DFT results

K3ScV2O8 in P-3m1 was studied in r2SCAN+rVV10, where its average volume per atom equals 14.9 Å^3/atom. In the lab, it shows a volume of 15.36 Å³/atom (293 K, diffraction). Mo2GdSiC in Cmcm, No. 63 was studied in DFT (r2SCAN), where its average volume per atom equals 16.3 Å^3/atom.